Calculated properties

r2SCAN predicts that Pd5Sr (space group #191) has a net magnetization of 0.00 μB/atom.

r2SCAN predicts that pyrochlore Lu2Mn2O7 has a net magnetization of 0.55 μB/atom. In the lab, it shows a saturation moment per atom of 0.4727 μB (powder, 5 K, magnetization versus field).

HSE06 gives Zn8TeS7 (space group F-43m) a net magnetization of 0.00 μB/atom.

r2SCAN predicts that ilmenite-type ZnSnO3 (space group R-3) has a net magnetization of 0.00 μB/atom.

r2SCAN predicts that Al2GeSe (space group #33) has a net magnetization of 0.00 μB/atom.

r²SCAN+rVV10 gives Al2Ca3O12Si3 garnet a net magnetization of 0.00 μB/atom.

r²SCAN+rVV10 predicts that strontium monoaluminate (SrAl2O4) (space group #5) has a net magnetization of 0.00 μB/atom.

r2SCAN gives Ag5GaPd6 (space group #71) a net magnetization of 0.00 μB/atom.

HSE06 predicts that O5TeZn2 (space group #15) has a net magnetization of 0.00 μB/atom.

HSE06 gives Ag2CdSSnTe3 (space group #8) a net magnetization of 0.00 μB/atom.

r2SCAN gives Ti2NbBi (space group P42/mmc) a net magnetization of 0.45 μB/atom.

r2SCAN predicts that Ba2ZrS4 (space group I4/mmm) has a net magnetization of 0.00 μB/atom.